{"compound": "Sn3S5Se", "space_group": "R3, rhombohedral", "system": "two-dimensional crystal, layer count 2", "method": "PET-OMat-S+D3(BJ) (machine-learned potential)", "energy of cleavage [J m-2]": 0.34}
{"compound": "Zr2GeSiO8", "space_group": "I-4, tetragonal", "system": "neutral Zr monovacancy (site 2 of 2), periodic cell with 24 atoms", "method": "PBEsol", "total spin moment ms of the cell [Bohr magnetons]": 4, "largest atomic spin magnetic moment [Bohr magnetons]": 0.466}
{"compound": "(110)-oriented fct iron platinum surface", "system": "film thickness 7.6 Å", "method": "LDA", "remark": "doubtful", "spin polarization near the Fermi level [%]": -46.22}
{"compound": "face-centered cubic aluminum", "system": "neutral Al interstitial, 27-atom cell, chemical potentials of the pure elements", "method": "EAM (force field)", "formation energy E_f [eV]": 3.60}
{"compound": "Fe2Ni3", "space_group": "C2/m, monoclinic", "method": "LDA", "remark": "doubtful", "spin polarization near the Fermi level [%]": -30.84}
{"compound": "CaCu2Si2", "space_group": "I4/mmm", "method": "MACE-MPA-0 (machine-learned potential)", "V/N [Å³ per atom]": 16.5, "experiment": "volume = 16.32 Å³/atom (diffraction)"}
{"compound": "Cd4Se3S", "space_group": "P-43m, cubic", "system": "Br on the S site, 1/4 substitution", "method": "PBE", "substitution energy [eV]": 0.28}
{"compound": "KBa3Ru2O9", "space_group": "P6_3/mmc, hexagonal", "system": "neutral Ru monovacancy, periodic cell with 30 atoms", "method": "PBE", "mean outward relaxation of the nearest neighbours around the defect [angstrom]": 0.337, "largest displacement of a host atom [angstrom]": 0.516}
{"compound": "Co5Pd2", "space_group": "C2/m, monoclinic", "method": "LDA", "DOS within ~0.4 eV of EF [states/eV per atom]": 1.178, "spin polarization near the Fermi level [%]": -60.39, "largest atomic spin magnetic moment [Bohr magnetons]": 1.724}
{"compound": "(11-20)-oriented Pb2SSe surface", "space_group": "R-3m, rhombohedral", "system": "film thickness 4.2 Å", "method": "PBEsol", "nearest-neighbor distance averaged over all atoms [angstrom]": 2.724, "slab thickness d between the centres of the outermost atoms [angstrom]": 1.994, "min. internuclear distance [angstrom]": 2.693}
{"compound": "SnGe3S2Se2", "space_group": "Pm, monoclinic", "system": "neutral Ge-on-S antisite (next to 1 Ge and 2 Sn), 32-atom cell, chemical potentials of the pure elements", "method": "LDA", "remark": "doubtful: it includes the strain energy of another functional's geometry", "formation energy E_f [eV]": 2.54}
{"compound": "K8LiAlP4", "space_group": "C2/m, monoclinic", "system": "Ge on the P site (8-fold site), 25% Ge substitution", "method": "PBE+D3(BJ)", "total spin moment ms of the cell [Bohr magnetons]": 1.027, "largest atomic spin magnetic moment [Bohr magnetons]": 0.926}
{"compound": "Sn4Se3S5", "system": "two-dimensional crystal", "method": "WC", "remark": "doubtful: it includes the strain energy of another functional's geometry", "alloy formation energy referenced to the corresponding SnSe2 and SnS2 sheets [meV atom⁻¹]": 5.546}
{"compound": "(100)-oriented LiBGeO4 surface", "space_group": "I-4, tetragonal", "system": "film thickness 11.4 Å", "method": "LDA", "ionization potential (IP) [eV]": 7.52}
{"compound": "SnS2", "space_group": "I41/amd", "system": "Br substituting for S, 1 in 16", "method": "PBE", "substitution energy [eV]": -0.20}
{"compound": "(110)-oriented MgLiSn surface", "space_group": "F-43m, cubic", "system": "film thickness 6.7 Å", "method": "PBEsol", "E_vac − EF [eV]": 3.48}
{"compound": "(11-20)-oriented AlBN2 surface", "space_group": "P3m1, trigonal", "system": "film thickness 10.0 Å", "method": "r²SCAN", "remark": "doubtful: it includes the strain energy of another functional's geometry", "surface formation energy [J m-2]": 1.07}
{"compound": "(010)-oriented NaLiY2Se4 surface", "space_group": "C2/m, monoclinic", "system": "film thickness 8.1 Å", "method": "PBEsol", "ionization potential (IP) [eV]": 4.99}
{"compound": "CoIr", "space_group": "C2/m", "method": "PBE", "DOS within ~0.4 eV of EF [states/eV per atom]": 1.284, "spin polarization near the Fermi level [%]": -6.06, "largest atomic spin magnetic moment [Bohr magnetons]": 1.484, "orientationally averaged unscreened plasma frequency [eV]": 5.511, "directionally averaged resistivity–mean free path product [10⁻¹⁶ Ω m²]": 5.919, "alloy formation energy referenced to the P63/mmc phases of cobalt and iridium [meV atom⁻¹]": -32.91}
{"compound": "(010)-oriented HfPtSi surface", "space_group": "Pnma, orthorhombic", "system": "film thickness 5.8 Å", "method": "LDA", "remark": "doubtful: it includes the strain energy of another functional's geometry", "surface formation energy [J m-2]": 2.65}
{"compound": "NbMo2ReS8", "space_group": "Pm", "method": "PBE+D3(BJ)", "electron band mass [m₀]": 0.70}
{"compound": "Mn2Co3Ni3", "space_group": "P-4m2, tetragonal", "system": "Zn on the Ni site (next to 4 Co, 4 Mn and 4 Ni), 16.7% Zn substitution", "method": "PBE", "DOS within ~0.4 eV of EF [states/eV per atom]": 1.224, "largest atomic spin magnetic moment [Bohr magnetons]": 3.010}
{"compound": "Ti2AsPCl2", "space_group": "Pm, monoclinic", "system": "two-dimensional crystal, 1 ML", "method": "PBE+D3(BJ)", "calculated electronic band gap [eV]": 0.66}
{"compound": "CoGa3", "space_group": "P4_2/mnm, tetragonal", "method": "LDA", "remark": "doubtful: it includes the strain energy of another functional's geometry", "ΔEf [eV/atom]": -0.32, "experiment": "formation enthalpy = -118 kJ/mol (give or take 0.023, by high-temperature direct synthesis calorimetry)"}
{"compound": "Si3CGe2", "space_group": "I-4m2", "system": "(100) surface, 3.7 Å film, hydrogen-capped", "method": "PBEsol", "surface formation energy with respect to the bulk and H2 molecules [J m-2]": -0.092}
{"compound": "wurtzite indium nitride", "method": "HSEsol", "calculated electronic band gap [eV]": 0.51, "experiment": "band gap = 0.7 eV (approximate)"}
{"compound": "In4GaSb3P2", "space_group": "Imm2, orthorhombic", "method": "PET-OMAD-S (machine-learned potential)", "V/N [Å³ per atom]": 29.2}
{"compound": "(100)-oriented TiPdSi2 surface", "space_group": "Pmn2_1, orthorhombic", "system": "film thickness 5.9 Å", "method": "PET-OMAD-S (machine-learned potential)", "surface formation energy [J m-2]": 1.39}
{"compound": "Ti4PdPt3Si4", "space_group": "P-43m", "method": "rSCAN", "directional harmonic mean hole mass ⟨1/mh*⟩⁻¹ [m₀]": 0.752}
{"compound": "wurtzite magnesium telluride", "system": "neutral O interstitial, 36-atom cell, Mg-rich growth conditions", "method": "MACE-MPA-0 (machine-learned potential)", "formation energy E_f [eV]": -1.40}
{"compound": "Al5InGa2P6As2", "space_group": "P1, triclinic", "method": "PBEsol", "directional harmonic mean hole mass ⟨1/mh*⟩⁻¹ [m₀]": 0.308, "ΔE_mix vs. Cm In3GaP3As and Cm Al3GaP3As [meV atom⁻¹]": 5.043}
{"compound": "HZO", "space_group": "C2/m, monoclinic", "method": "PBE", "remark": "doubtful: the cell's symmetry or starting geometry may have kept it from a lower structure", "calculated electronic band gap [eV]": 3.49}